[PBE+U] TiSnSi2O8 [Immm] (remark: doubtful): electron band mass = 2.06 mₑ
[PET-OMAD-S (machine-learned potential)] monoclinic CuZr₂ [C2/m], under biaxial strain of -3.6% in the (010) plane: mean atomic volume = 18 Å³/atom; vs experimental value: unstrained CuZr2 (I4/mmm): volume 19.33 Å³/atom (diffraction)
[PBEsol] hexagonal CaMg₄Y [P6̄m2], under biaxial strain of -0.8% in the (0001) plane: mean atomic volume = 26 Å³/atom
[PBEsol] tetragonal TiNbCo₆ [P4/mmm], -1% uniaxial deformation along [001]: mean transverse strain ε_trans = 0.355 %